Calculated properties

Task: estimate the BLYP result for W2V2CN3 (Cmmm) (remark: doubtful: it includes the strain energy of another functional's geometry).
Answer: enthalpy of formation -0.25 eV atom⁻¹

Q: What does SevenNet-0 (machine-learned potential) give for SnMoTe4 (Cm) (remark: doubtful: it includes the strain energy of another functional's geometry)?
A: The enthalpy of formation is -0.16 eV atom⁻¹.

Experiment gives ZrSi2 (phase not stated) a density of 4.88 g/cm³ (orthorhombic).
Task: estimate the DFT (r2SCAN) result for ZrSi2 (zirconium disilicide) (P6_422).
Answer: theoretical density 4.907 g/cm^3, ⟨dNN⟩ 2.693 Å, a-axis length 5.005 Å, lattice constant c 6.896 Å and mean distance d_avg of the 10 nearest atoms from the Zr site 2.830 Å

Q: What does DFT-LDA give for AlGeTe3 (P-31m) (remark: doubtful: it includes the strain energy of another functional's geometry)?
A: The enthalpy of formation is -0.22 eV atom⁻¹.

Task: estimate the DFT (PBEsol) result for Ta7Ni (I4/mmm).
Answer: density of electronic states g(E) within roughly 0.2 eV on either side of the Fermi level 0.726 states/eV per atom

Task: estimate the PET-OMAD-S (machine-learned potential) result for MgCdSe2 (P-6m2).
Answer: atomic volume 25.8 Å^3/atom

As measured, MnSi (cubic B20, P213) at ambient pressure has an ordered moment of 0.4 μB (for Mn, helimagnetic ordered state).
Task: estimate the v2-sregTM result for B20 manganese silicide (at a pressure of 15 GPa).
Answer: density of electronic states g(E) within roughly 0.2 eV on either side of the Fermi level 0.500 states/eV per atom, spin polarization near the Fermi level -56.44 % and maximum local spin moment 1.026 μ_B

When Ca2SnO4 (Pbam) is measured, the volume is 13.02 Å³/atom (diffraction).
Task: estimate the rigid-ion Morse (force field) result for Ca2SnO4 (dicalcium stannate) (Pbam).
Answer: atomic volume 13.2 Å^3/atom